Computed values

Within DFT-LDA, SiSn (#187) is found to have a calculated lowest direct bandgap of 0.241 eV. Within rev-vdW-DF2, ScBN2 (#12) (cell parameters taken from AlBN2) is found to have a calculated lowest direct bandgap of 0.926 eV. AlScYN3 (#44) was studied in r2SCAN0, where its calculated lowest direct bandgap equals 3.326 eV. Within RPBE+D3, Sr3AsCl3 (#221) (cell parameters taken from Sr3PCl3) is found to have a calculated lowest direct bandgap of 1.845 eV. ScGaSi2O7 (C2) (at 5 GPa) was studied in MS2, where its calculated lowest direct bandgap equals 4.779 eV. KSe (#189) was studied in DFT-LDA, where its calculated lowest direct bandgap equals 1.127 eV. Within HSE06 hybrid DFT, MgNa4Te2Cl2 (#139) (uniaxial strain ε = -2.25% along [110]) (remark: doubtful: the step to a band edge, which was taken from another method's bands, may not hold here) is found to have a calculated lowest direct bandgap of 1.909 eV. CdCsF2I (#47) (biaxially strained by +1% in the (001) plane) was studied in r2SCAN meta-GGA, where its calculated lowest direct bandgap equals 2.695 eV. Within DFT-LDA, In3P2As (#156) (biaxially strained by -1.5% in the (0001) plane) is found to have a calculated lowest direct bandgap of 0.184 eV. HP3-SiS2 (biaxially strained by -0.75% in the (001) plane) was studied in GW (G₀W₀@PBE), where its calculated lowest direct bandgap equals 4.084 eV. Within r2SCAN meta-GGA, Zn3HgCdS5 (#160) (biaxially strained by -1.6% in the (0001) plane) is found to have a calculated lowest direct bandgap of 1.109 eV. InLuN2 (#156) was studied in GW (G₀W₀@PBE) (remark: doubtful), where its calculated lowest direct bandgap equals 1.443 eV. Cs2FeCdGe6N6 (Fm-3m) was studied in DFT (PBEsol), where its calculated lowest direct bandgap equals 1.609 eV. orthorhombic ZnGeN2 (Pna21) (+1.5% biaxial strain in the (001) plane) was studied in DFT (PBEsol), where its calculated lowest direct bandgap equals 1.697 eV. When unstrained ZnGeN2 (Pna21) is measured, the band gap is 3.42 eV (powder). rutile-type MnF2 was studied in DFT (PBEsol), where its calculated lowest direct bandgap equals 2.130 eV. Experimentally, MnF2 (P42/mnm) has a band gap of 9.0 eV (rutile). CuF (#186) was studied in r2SCAN meta-GGA, where its calculated lowest direct bandgap equals 0.764 eV.